Computed values

We ran PET-OMat-S (machine-learned potential) on Ru5Ir [P-62m] and found that its G_VRH is 177.3 GPa, its VRH Young's modulus is 446.6 GPa, its elastic stiffness constant C11 is 555.3 GPa, its elastic stiffness constant C12 is 184.0 GPa, its elastic stiffness constant C13 is 170.0 GPa and its elastic stiffness constant C33 is 628.6 GPa.
We ran MACE-MPA-0+D3(BJ) (machine-learned potential) on TiSn4S7Se3 [P3m1] and found that its G_VRH is 22.70 GPa, its VRH Young's modulus is 56.67 GPa, its elastic stiffness constant C11 is 125.5 GPa, its elastic stiffness constant C12 is 42.69 GPa, its elastic stiffness constant C13 is 9.96 GPa and its elastic stiffness constant C33 is 36.12 GPa.
We ran PET-OMAD-S (machine-learned potential) on Ba4Sr2N3H3 [C2/m] and found that its G_VRH is 19.77 GPa, its VRH Young's modulus is 49.53 GPa, its frequency of the highest optical mode at Γ in the computed cell is 724.2 cm^-1, its ΔH_mix relative to Ba2NH (P-3m1) and Sr2NH (P-3m1) is 3.863 meV per atom, its ν_VRH is 0.253 and its polycrystalline P-wave velocity is 3.450 km/s.
When NaLiTiF6 [P312] is calculated with PBEsol, the G_VRH is 28.01 GPa, the VRH Young's modulus is 71.48 GPa, the frequency of the highest optical mode at Γ in the computed cell is 591.2 cm^-1, the ΔH_mix relative to Li2TiF6 (P-31m) and Na2TiF6 (P-31m) is 15.10 meV per atom, the ν_VRH is 0.276 and the polycrystalline P-wave velocity is 5.427 km/s.
When Ba3Sr3ZrO8 [C2/m] is calculated with SevenNet-l3i5 (machine-learned potential), the G_VRH is 43.19 GPa, the VRH Young's modulus is 109.1 GPa, the frequency of the highest optical mode at Γ in the computed cell is 531.0 cm^-1, the ΔH_mix relative to Sr6ZrO8 (Fm-3m) and Ba6ZrO8 (Fm-3m) is 34.95 meV per atom, the ν_VRH is 0.263 and the polycrystalline P-wave velocity is 5.186 km/s.
When Ca5Au4Ge [P4/mmm] is calculated with PET-OMAD-S (machine-learned potential), the G_VRH is 24.29 GPa, the VRH Young's modulus is 63.15 GPa, the elastic stiffness constant C11 is 75.34 GPa, the elastic stiffness constant C12 is 38.95 GPa, the elastic stiffness constant C13 is 41.67 GPa and the elastic stiffness constant C33 is 78.64 GPa.
When Pt5Ag6 [C2/m] is calculated with EAM (force field), the G_VRH is 49.67 GPa, the VRH Young's modulus is 135.8 GPa, the ν_VRH is 0.367, the polycrystalline P-wave velocity is 3.862 km/s, the polycrystalline transverse sound velocity is 1.768 km/s and the Debye temperature derived from elastic moduli is 238.3 K.
We ran EAM (force field) on Ti5Pd [P2/m] and found that its G_VRH is 29.71 GPa, its VRH Young's modulus is 82.63 GPa, its ν_VRH is 0.391, its polycrystalline P-wave velocity is 5.506 km/s, its polycrystalline transverse sound velocity is 2.332 km/s and its Debye temperature derived from elastic moduli is 302.3 K.
We ran r2SCAN on Sr4Cu4BiSb3 [Imm2] and found that its G_VRH is 36.04 GPa, its VRH Young's modulus is 87.71 GPa, its ΔH_mix relative to SrCuBi (P63/mmc) and SrCuSb (P63/mmc) is 1.505 meV per atom, its ν_VRH is 0.217, its polycrystalline P-wave velocity is 4.023 km/s and its polycrystalline transverse sound velocity is 2.419 km/s.
We ran vdW-DF-cx on perovskite KTO and found that its G_VRH is 129.3 GPa, its VRH Young's modulus is 319.4 GPa, its elastic stiffness constant C11 is 451.4 GPa, its elastic stiffness constant C12 is 75.79 GPa, its elastic stiffness constant C44 is 100.3 GPa and its ν_VRH is 0.235. Experiment gives it a shear modulus of 124 GPa, a Young's modulus of 316 GPa, a C11 of 434.4 GPa (cubic perovskite, single crystal, Brillouin scattering), a C12 of 102.7 GPa (cubic perovskite, single crystal, Brillouin scattering), a C44 of 109 GPa (cubic, single crystal, 298 K) and a Poisson's ratio of 0.27.
We ran MACE-MPA-0 (machine-learned potential) on ordered MgPb3Te2.5S0.5Se [P1] and found that its G_VRH is 15.61 GPa, its VRH Young's modulus is 39.16 GPa, its frequency of the highest optical mode at Γ in the computed cell is 236.0 cm^-1, its ΔH_mix relative to MgPb3S3Se (Cm) and MgPb3Te3Se (Cm) is 2.882 meV per atom, its ν_VRH is 0.254 and its polycrystalline P-wave velocity is 2.611 km/s.
We ran PET-MAD-S 1.6 (machine-learned potential) on ordered Mg0.2Cd0.8S0.6Se0.4 [R3m] and found that its G_VRH is 16.39 GPa, its VRH Young's modulus is 44.71 GPa, its elastic stiffness constant C11 is 80.91 GPa, its elastic stiffness constant C12 is 43.14 GPa, its elastic stiffness constant C13 is 38.69 GPa and its elastic stiffness constant C33 is 89.81 GPa.
When Na2ReI6 [P-31m] is calculated with rVV10 (remark: not the ground state), the G_VRH is 4.76 GPa, the VRH Young's modulus is 12.67 GPa, the elastic stiffness constant C11 is 24.16 GPa, the elastic stiffness constant C12 is 9.96 GPa, the elastic stiffness constant C13 is 5.40 GPa and the elastic stiffness constant C33 is 22.62 GPa.
We ran PET-OMat-S (machine-learned potential) on Ni2Si [I4/mmm] (remark: doubtful) and found that its G_VRH is 48.51 GPa, its VRH Young's modulus is 133.8 GPa, its elastic stiffness constant C11 is 259.3 GPa, its elastic stiffness constant C12 is 125.0 GPa, its elastic stiffness constant C13 is 165.8 GPa and its elastic stiffness constant C33 is 221.3 GPa. Measurements on Ni2Si (Pnma) find a Young's modulus of 160.88 GPa.
When ordered W0.5Mo0.5Pt2 [P4/mmm] is calculated with EAM (force field), the G_VRH is 38.31 GPa, the VRH Young's modulus is 108.0 GPa, the elastic stiffness constant C11 is 261.0 GPa, the elastic stiffness constant C12 is 144.6 GPa, the elastic stiffness constant C13 is 187.1 GPa and the elastic stiffness constant C33 is 218.8 GPa.
We ran MACE-MPA-0 (machine-learned potential) on Ba4CuAgAu2O8 [I4/mmm] and found that its G_VRH is 14.49 GPa, its VRH Young's modulus is 39.81 GPa, its frequency of the highest optical mode at Γ in the computed cell is 547.5 cm^-1, its ΔH_mix relative to Ba2CuAuO4 (P4/mmm) and Ba2AgAuO4 (P4/mmm) is -8.443 meV per atom and its ν_VRH is 0.374.